When ZnSnSb2 (I-42d) (+1.5% biaxial strain in the (110) plane, other dimensions held) is calculated with GAM, the strain energy per atom is 3.427 meV atom⁻¹ and the mean biaxial stress (tension positive) is 1.125 GPa.
When orthorhombic zinc silicon nitride (#33) (+0.5% biaxial strain in the (001) plane) is calculated with r2SCAN, the lowest q = 0 optical phonon frequency ν_opt (minus sign if imaginary) is 144.2 1/cm, the direction-averaged optical dielectric constant is 4.803 and the isotropically averaged refractive index n(λ → ∞) is 2.192. Experiment gives ZnSiN2 (Pna21) a refractive index of 2.179 (film, at 676.4 nm, in the basal plane, TE min guided mode, assumed to be n_x).
When IrGe₂ (#58) is calculated with PET-OMat-S (machine-learned potential), the Hill shear modulus is 58.32 GPa, the Young's modulus (Voigt–Reuss–Hill average) is 152.9 GPa, the Poisson's ratio (Hill) is 0.311, the longitudinal sound speed in the polycrystalline material is 4.476 km s⁻¹, the transverse acoustic velocity v_T in polycrystalline form is 2.343 km s⁻¹ and the Debye temperature (elastic) is 300.1 K.
When CaGaH₅ (#4) (+3% biaxial strain in the (001) plane) is calculated with r2SCAN+D3(BJ), the strain energy per atom is 4.643 meV atom⁻¹ and the mean biaxial stress (tension positive) is 2.301 GPa.
When CaMg₂Pt₂ (#139) is calculated with vdW-DF2, the near-Fermi-level density of states (DOS, window half-width ≈ 0.2 eV) is 0.365 states/eV per atom.
When L21 YPd₂Sn is calculated with HSE06 (remark: without LO-TO splitting), the maximum zone-center phonon frequency (no LO-TO splitting) is 171 1/cm.
We ran PBEsol on CsHgBiBr3Cl3 (P1) (remark: doubtful: it relaxed to a cell whose proportions differ from the given one's by over 8%) and found that its electron effective mass m* is 0.94 mₑ.
We ran PBEsol on YLuVAsO₈ (#119) (remark: doubtful) and found that its hole eff. mass (directional harmonic avg.) is 4.123 mₑ.
We ran HSE06 on SnZrSiGeO₇ (#1) and found that its volume per atom is 13.3 Å3/atom.
We ran PBEsol on Y₂SiMoO₈ (#82) (remark: without LO-TO splitting) and found that its maximum zone-center phonon frequency (no LO-TO splitting) is 875 1/cm.
When Cu3Au-type Pt₃In is calculated with r2SCAN-L, the volume per atom is 16.6 Å3/atom. Experiment gives it a volume of 15.86 Å³/atom (diffraction).
When CsTlTiCl₅Br (#44) is calculated with SevenNet-0 (machine-learned potential), the Hill shear modulus is 2.78 GPa, the Young's modulus (Voigt–Reuss–Hill average) is 7.50 GPa, the Poisson's ratio (Hill) is 0.350, the longitudinal sound speed in the polycrystalline material is 1.819 km s⁻¹, the transverse acoustic velocity v_T in polycrystalline form is 0.874 km s⁻¹ and the Debye temperature (elastic) is 91.60 K.